DFT results

TaMo3 in Immm, No. 71 by optPBE-vdW -> volume 16.4 Å³ per atom
RuRh2Co2Al5 in P2/m, No. 10 by GGA-PBEsol -> volume 12.4 Å³ per atom
K2MgCoH6 in P-3m1, No. 164 by PET-OMat-S (machine-learned potential) -> volume 14.4 Å³ per atom
ordered MoAs0.5P0.5 in Pmc2_1, No. 26 by optPBE-vdW -> volume 15.9 Å³ per atom
SrCa2Mg3O6 in C2/m by HSE -> volume 12.3 Å³ per atom
HfMoZr6O16 in I222 by GGA-PBEsol -> volume 14.0 Å³ per atom
Ru4Al3Ge3 in Cmmm, No. 65 by r²SCAN -> volume 13.8 Å³ per atom
CdZnSSe in Pm, No. 6 by r²SCAN -> volume 24.0 Å³ per atom
CsKCd2P2 in P-3m1, No. 164 by HSE -> volume 30.6 Å³ per atom
Cs4K4Te3Se in I4mm, No. 107 by HSE -> volume 46.2 Å³ per atom
CuZnCdInS4 in I-4 by vdW-DF3-opt1 -> volume 21.4 Å³ per atom
Ir5ZnAl4 in P4/mmm by r2SCAN+D3(BJ) -> volume 13.2 Å³ per atom
Ta8In2SnPbC4 in Imm2 by SevenNet-l3i5 (machine-learned potential) -> volume 16.0 Å³ per atom
RhCu8 in I4/mmm, No. 139 by GGA-PBEsol -> volume 11.6 Å³ per atom
CaZnSn in Pnma, No. 62 by MACE-MPA-0 (machine-learned potential) -> volume 24.1 Å³ per atom [measured: CaZnSn (P63mc): volume 23.86 Å³/atom (diffraction)]
LaScZn2 in P4/mmm by PET-OMAD-S (machine-learned potential) -> volume 21.1 Å³ per atom
ScIn3GaN5 in R3m, No. 160 by GGA-PBEsol -> volume 14.4 Å³ per atom
CsRb2TaS2Se2 in Fmm2, No. 42 by AM05 -> volume 36.6 Å³ per atom
ordered ZnS0.25Te0.75 in I-42m, No. 121 by r²SCAN -> volume 26.0 Å³ per atom
Pt2TeSCl4 in P1 by r2SCAN+rVV10 -> volume 23.8 Å³ per atom
Sc2BiSbTe6 in Cm, No. 8 by HSE06+D3 -> volume 32.3 Å³ per atom
RbGaPH in P3m1, No. 156 by r²SCAN -> volume 21.3 Å³ per atom
CsCO3 in R-3c by GGA-PBEsol -> volume 23.0 Å³ per atom
Ni6SiS2 in I4mm, No. 107 by r²SCAN -> volume 11.9 Å³ per atom